DFT-LDA run on alpha-Sn (Fd-3m) finished: ν_VRH = 0.276, calculated Vickers hardness (empirical relation) = 3.647 GPa, polycrystalline P-wave velocity = 3.687 km/s, v_t (polycrystal) = 2.052 km/s, θ_D from elastic constants = 209.3 K [expt.: Debye temperature 210 K (gray); Sn (I41/amd): Vickers hardness 5 kgf/mm² (typical value), longitudinal speed of sound 3.32 km/s (polycrystal, 295 K), transverse speed of sound 1.67 km/s (298 K); Sn (tetragonal, I41/amd): Poisson's ratio 0.33 (298 K)]